Calculated properties

DFT-r2SCAN predicts that KCa4Ta3S12 (I-42d) has a mean atomic volume of 27 A^3/atom. As measured, CsCu5S3 (Pmma) has a volume of 18.95 Å³/atom (300 K, diffraction). DFT-r2SCAN gives orthorhombic CsCu5S3 a mean atomic volume of 19 A^3/atom. r2SCAN+rVV10 predicts that KBaAs (F-43m) has a mean atomic volume of 39 A^3/atom. r2SCAN+rVV10 predicts that NaReP2 (P6_3/mmc) has a mean atomic volume of 17 A^3/atom. Experiment gives As2Te3 (C2/m) a volume of 28.45 Å³/atom (diffraction). r2SCAN+D4 gives β-As2Te3 (R-3m) a mean atomic volume of 29 A^3/atom. DFT-HSE06 gives CuZn2GaTe4 (I-4) a mean atomic volume of 28 A^3/atom. As measured, NaBiF6 (R-3) has a volume of 16.36 Å³/atom (diffraction). DFT-r2SCAN gives sodium hexafluorobismuthate (NaBiF6) (R-3) a mean atomic volume of 16 A^3/atom. DFT-r2SCAN gives Pb2CdTeO6 (R-3) a mean atomic volume of 14 A^3/atom. DFT-r2SCAN gives Th6C (C2/m) a mean atomic volume of 29 A^3/atom. r2SCAN+rVV10 predicts that YIrC (Pmmm) has a mean atomic volume of 16 A^3/atom. DFT-r2SCAN gives KCaBiF6 (P-6) a mean atomic volume of 14 A^3/atom. r2SCAN+U gives Li3MnOF3 (P4/mmm) a mean atomic volume of 9 A^3/atom.